First-principles data

hexagonal CdZn₂Se₃ (No. 186)
functional: DFT-PBEsol
B0: 59 GPa

cubic ZnCuRh₄O₈ (No. 216), (111) in-plane biaxial strain of -3.6%
functional: DFT-PBE
remark: doubtful
strain component in the direction normal to (111): 4.118 %

fluorite-type SnO₂ (No. 225)
functional: DFT-PBEsol
lowest zone-center optical phonon frequency (negative if imaginary): 311.5 cm-1

33R-SiC (R3m)
functional: GFN1-xTB (tight binding)
atomic volume: 11 Å3/atom
measured: SiC (P3m1): volume 10.35 Å³/atom (diffraction)

monoclinic In₂Hf₂O₇ (No. 12), external pressure of 5 GPa
functional: DFT-PBE
cell length a: 6.826 Å
cell parameter along the b axis: 8.781 Å
cell parameter along the c axis: 5.450 Å
density: 7.184 g cm⁻³
⟨dNN⟩: 1.986 Å
average Hf-site bond length (4 nearest neighbors): 1.966 Å

HgNbSeS₂, atomically thin sheet
functional: DFT-PBEsol
⟨dNN⟩: 2.334 Å
thickness d from the bottommost to the topmost atom: 5.886 Å
cell length a: 6.175 Å
cell parameter along the b axis: 6.525 Å
average Nb-site bond length (3 nearest neighbors): 2.297 Å

Lu2AuAlSe5 (P3m1)
functional: rev-vdW-DF2
atomic volume: 24 Å3/atom

hexagonal MnAs (No. 194), using the MnSb cell parameters
functional: DFT-PBE
near-Fermi-level density of states (DOS, window half-width ≈ 0.2 eV): 0.505 states/eV per atom
⟨vF⟩: 4.712 10⁵ m/s
electron spin polarization in an energy window around EF: 11.57 %
maximum site-projected spin moment: 3.526 μB
measured: unstrained MnAs (NiAs type, P63/mmc): ordered moment 3.4 μB (for Mn)

trigonal WSSe (No. 164), under uniaxial strain of +1.5% in the [112̄0] direction, other dimensions fixed
functional: CHGNet 0.3.0+D3(BJ) (machine-learned potential)
lowest zone-center optical phonon frequency (negative if imaginary): 18.86 cm-1

rhombohedral PbSi₃CGe₃ (No. 160)
functional: PET-OMat-S (machine-learned potential)
E_form: 0.4 eV per atom

cubic BSb
functional: DFT-PBEsol
remark: without LO-TO splitting
highest optical phonon frequency at Γ: 599 cm-1

monoclinic AgCrO₂ (No. 12), (100) in-plane biaxial strain of -3%
functional: DFT-PBEsol
remark: doubtful
direction-averaged hole mass mh (harmonic mean): 0.934 m0

rhombohedral Li₄Fe₃CoO₈ (No. 166)
functional: DFT-PBEsol
remark: doubtful
⟨dNN⟩: 1.998 Å

LaLuO3 (P3m1), on the lattice of LaGdO3
functional: DFT-PBEsol
⟨dNN⟩: 2.276 Å
average Lu-site bond length (4 nearest neighbors): 2.195 Å

rhombohedral K₂TaNbO₆ (No. 160), (0001)-plane biaxial strain: +4.5%, cell clamped out of plane
functional: DFT-PBE
remark: doubtful
direction-averaged hole mass mh (harmonic mean): 1.799 m0

Hf3Nb3CN5 (P3m1)
functional: DFT-PBE
E_form: -1.3 eV per atom

tetragonal Ga₃P₂Sb (No. 119), (110) in-plane biaxial strain of -3%
functional: DFT-PBEsol
cell length a: 4.000 Å
cell parameter along the c axis: 16.45 Å
density: 4.963 g cm⁻³
⟨dNN⟩: 2.397 Å
shortest Ga–neighbor distance in the first coordination shell: 2.367 Å
longest Ga bond length in the first coordination shell: 2.551 Å

PbCdI4 (P3m1)
functional: r2SCAN+rVV10
B0: 16 GPa

WSi2 (P6/mmm)
functional: rSCAN
remark: doubtful
⟨vF⟩: 7.712 10⁵ m/s

cubic VNiSi (No. 216)
functional: DFT-PBE
E_form: -0.3 eV per atom

orthorhombic W₃Ni₂Al₄ (No. 21), external pressure of 2.5 GPa
functional: DFT-PBEsol
cell length a: 4.693 Å
cell parameter along the b axis: 8.019 Å
cell parameter along the c axis: 6.644 Å
density: 10.32 g cm⁻³
⟨dNN⟩: 2.522 Å
shortest W–neighbor distance in the first coordination shell: 2.492 Å

tetragonal AlAsO₄ (No. 82), using the AlPO₄ cell parameters
functional: GW (G0W0@PBE)
calculated energy band gap: 7.7 eV

Co3Au3O8 (R32)
functional: AM05
magnetic moment per atom: 0.3 Bohr magnetons per atom

cubic ZrI₄ (No. 215)
functional: DFT (LDA)
direction-averaged hole mass mh (harmonic mean): 0.974 m0

hexagonal MnB₂ (No. 191), (0001) in-plane biaxial strain of -3%
functional: DFT (LDA)
near-Fermi-level density of states (DOS, window half-width ≈ 0.4 eV): 0.256 states/eV per atom
maximum site-projected spin moment: 2.316 μB
measured: unstrained MnB2 (P6/mmm): ordered moment 2.6 μB (powder, for Mn, neutron diffraction)

In2Ga2P3Sb (Amm2), -0.8% uniaxial strain along [100]
functional: DFT-PBE
atomic volume: 26 Å3/atom

trigonal Co₂Au₃In₃ (No. 156), +3% uniaxial deformation along [0001]
functional: DFT (LDA)
remark: doubtful
strain energy per atom: 0.857 meV per atom

CoSb₂Te₄, atomically thin sheet, biaxial in-plane strain ε = +1.5%
functional: MACE-MPA-0 (machine-learned potential)
strain energy per atom: 2.676 meV per atom
mean normal membrane stress (tension positive): 1.331 N/m

orthorhombic MgInAlO₄ (No. 74), (001) in-plane biaxial strain of -1.5%
functional: DFT-r2SCAN
atomic volume: 11 Å3/atom

hexagonal WS₂ (No. 194), (0001) in-plane biaxial strain of +2.4%
functional: PBE+D3(BJ)
atomic volume: 18 Å3/atom
measured: unstrained WS2 (P63/mmc): volume 17.68 Å³/atom (diffraction)

PdAuSn4Sb4 (C222), +2.4% uniaxial strain along [010], other dimensions held
functional: DFT-PBEsol
⟨dNN⟩: 2.828 Å
shortest Au–neighbor distance in the first coordination shell: 2.901 Å
longest Au bond length in the first coordination shell: 2.931 Å

tetragonal Rb₄SrSe₂F₂ (No. 123)
functional: PET-MAD-S 1.6+D3(BJ) (machine-learned potential)
G_Hill: 6.89 GPa
Hill-averaged Young's modulus: 17.64 GPa
elastic tensor component C11: 25.15 GPa
elastic tensor component C12: 18.79 GPa
elastic tensor component C13: 5.32 GPa
elastic tensor component C33: 18.08 GPa